Within r²SCAN, Si substituting for Ge in Y5Ge3C (space group P63/mcm) (1 in 12) is found to have a lattice constant a of 8.478 Å, a lattice constant c of 6.518 Å, a mean distance from the doped site to its 7 nearest neighbours of 3.030 Å and a change in volume per atom of -0.124 %.
Within r²SCAN, Nb_Ta (next to 5 Ru and 3 Ta) in RuTa2 (space group No. 164) (sublattice concentration 1/24) is found to have a lattice constant a of 4.525 Å, a lattice constant c of 5.521 Å, a mean distance from the doped site to its 8 nearest neighbours of 2.774 Å and a change in volume per atom of 0.039 %.
Within HSE06+D3, TiSn2S6 (space group P-31m) is found to have a lattice constant a of 6.215 Å, a lattice constant c of 6.019 Å, a density of 3.940 g/cm³, a mean distance to the nearest neighbour of 2.476 Å and a mean spacing of the layers of 6.019 Å.
Li_Pt in L12 AgPt3 (space group No. 221) (with 4.17% lithium) was studied in r²SCAN, where its lattice constant a equals 3.962 Å, its mean distance from the doped site to its 12 nearest neighbours equals 2.776 Å and its change in volume per atom equals -0.386 %.
HgZn2STe2 (space group Cm) was studied in PBEsol, where its lattice constant a equals 7.313 Å, its lattice constant b equals 4.229 Å, its lattice constant c equals 10.47 Å, its density equals 6.343 g/cm³, its mean distance to the nearest neighbour equals 2.518 Å and its mean distance from Te to its 4 nearest neighbours equals 2.683 Å.
Ag2La6Zn (space group No. 164) was studied in r²SCAN, where its lattice constant a equals 5.531 Å, its lattice constant c equals 10.36 Å, its density equals 6.742 g/cm³, its mean distance to the nearest neighbour equals 3.197 Å and its shortest distance between two atoms equals 3.154 Å.
Within HSE06, Al4O11Y4 (space group No. 6) is found to have a lattice constant a of 5.166 Å, a lattice constant b of 7.326 Å and a lattice constant c of 5.317 Å.
Within r²SCAN, MoO4Sn (space group No. 109) (remark: not the ground state) is found to have a lattice constant a of 6.639 Å and a lattice constant c of 6.411 Å.
Cu8Ti (space group No. 139) was studied in r²SCAN, where its lattice constant a equals 7.758 Å, its lattice constant c equals 3.601 Å, its density equals 8.524 g/cm³, its mean distance to the nearest neighbour equals 2.540 Å and its shortest distance between two atoms equals 2.521 Å.
Within r²SCAN, Ga_Ge in LiNbO3-type GeO3Zn (space group No. 161) (sublattice concentration 1/8) is found to have a lattice constant a of 5.017 Å, a lattice constant c of 13.16 Å, a mean distance from the doped site to its 6 nearest neighbours of 1.985 Å and a change in volume per atom of 0.858 %.
Zn_Cu in Cu2F8Mg (space group No. 97) (sublattice concentration 1/8) was studied in HSE06, where its lattice constant a equals 5.231 Å, its lattice constant c equals 9.568 Å, its mean distance from the doped site to its 4 nearest neighbours equals 1.825 Å and its change in volume per atom equals 0.579 %.
Within r²SCAN, sulvanite-type Cu3Te4V is found to have a lattice constant a of 5.906 Å. Experimentally, it has a = 5.859 Å (powder).
ordered ZrSe0.75Te1.25 (space group No. 6) was studied in r²SCAN+D3(BJ), where its lattice constant a equals 6.582 Å, its lattice constant b equals 3.908 Å, its lattice constant c equals 13.52 Å, its density equals 5.920 g/cm³, its mean distance to the nearest neighbour equals 2.772 Å and its β of the conventional cell equals 90.21 °.
Within PBEsol, Sn substituting for As (next to 1 As and 5 In) in InGaAs2 (space group Amm2) (1 in 24) is found to have a lattice constant a of 16.62 Å, a lattice constant b of 5.507 Å, a lattice constant c of 5.587 Å, a mean distance from the doped site to its 6 nearest neighbours of 2.890 Å and a change in volume per atom of 0.993 %.
Au_Pb (6-fold site) in PbS (space group No. 11) (sublattice concentration 1/16) was studied in r²SCAN, where its lattice constant a equals 5.899 Å, its lattice constant b equals 3.994 Å, its lattice constant c equals 10.16 Å, its mean distance from the doped site to its 6 nearest neighbours equals 3.083 Å and its change in volume per atom equals -1.560 %.
Within r²SCAN, Al2InN2P (space group No. 8) is found to have a lattice constant a of 12.78 Å, a lattice constant b of 3.485 Å and a lattice constant c of 8.261 Å.